{"formula": "beta-TeO2", "sg": "Pbca", "case": "at 6 GPa", "xc": "HSE06+D3", "computed direct gap E_g,dir [eV]": 3.259, "experimental value": "TeO2 (Pbca) at ambient pressure: optical gap 3.7 eV (optical absorption)"}
{"formula": "Pd2BiTe", "sg": "P-6m2", "xc": "HSE06 hybrid DFT", "elastic stiffness coefficient c13 [GPa]": 75.51, "elastic stiffness coefficient c33 [GPa]": 159.0, "elastic stiffness coefficient c44 [GPa]": 30.57, "Poisson's ratio (Voigt–Reuss–Hill average)": 0.385, "polycrystalline longitudinal sound velocity [km/s]": 3.650, "transverse wave speed c_T in a polycrystalline solid [km/s]": 1.578}
{"formula": "monoclinic indium tantalate", "xc": "HSE06 hybrid DFT", "computed bandgap energy [eV]": 5.26}
{"formula": "Kr (krypton)", "sg": "Fm-3m, #225", "xc": "rVV10", "cell volume per atom [Å^3/atom]": 42.1}
{"formula": "CaScMg4Cu4", "sg": "P-1", "xc": "r2SCAN meta-GGA", "remark": "doubtful: it includes the strain energy of another functional's geometry", "enthalpy of formation [eV atom⁻¹]": -0.05}
{"formula": "Ti3Ga", "sg": "I4/mmm, #139", "case": "+3% biaxial strain in the (001) plane", "xc": "WC+SOC", "density of states N(E) averaged over approximately E_F ± 0.2 eV [states/eV per atom]": 1.053, "mean magnitude of the group velocity on the Fermi surface [10⁵ m/s]": 2.250}
{"formula": "InGa3PAs3", "sg": "P3m1", "xc": "M06", "computed bandgap energy [eV]": 1.15}
{"formula": "Li3NbS3Se", "sg": "R3m, #160", "xc": "HSE06 hybrid DFT", "computed direct gap E_g,dir [eV]": 3.950}